Simulation summary

When VOF (#29) is calculated with r2SCAN+U, the maximum atomic magnetic moment μ_max is 1.53 Bohr magnetons, the magnetization is 0.71 T and the E(lowest non-FM order) − E(FM) is 2 meV per magnetic atom.

When 3C-BaRuO3 is calculated with r²SCAN, the net spin moment is 0.44 Bohr magnetons per atom. When it is measured, the saturation moment per atom is 0.16 μB (3C cubic perovskite).

We ran HSE on Na2TiO3 (Cc) and found that its V/N is 14.8 Å3/atom.

We ran r2SCAN+rVV10 on BiGaO3 (#161) and found that its computed Eg is 3.51 eV.

We ran HSEsol on CsNaGa2Te4 (#21) and found that its net spin moment is 0.00 Bohr magnetons per atom.

We ran r2SCAN+rVV10 on SnBrCl (#62) and found that its mass per unit volume is 4.56 g/cc, its energy relative to competing phases is -13 meV atom⁻¹ and its cohesive energy per atom is 3.12 eV per atom.

We ran r²SCAN on CaMg2Bi2 (#164) and found that its formation enthalpy is -0.71 eV per atom.

We ran HSE on MnCr2S4 (#12) and found that its computed Eg is 1.84 eV.

When ScPt2In (#194) is calculated with r²SCAN, the net spin moment is 0.00 Bohr magnetons per atom.

We ran DFT (HSE06) on CrO (#131) (start: HSE06) and found that its HSE06 generalized Kohn–Sham gap underlying the G₀W₀ calculation is 2.86 eV.

When RhVO4 (C2/m) is calculated with r²SCAN (remark: the magnetic order is undecided), the net spin moment is 0.03 Bohr magnetons per atom.

When Tl2Hg3Se4 (P2/c) is calculated with r2SCAN+rVV10, the computed Eg is 0.72 eV. When Tl2Hg3Se4 (C2/c) is measured, the optical gap is 1.57 eV (at an unstated temperature).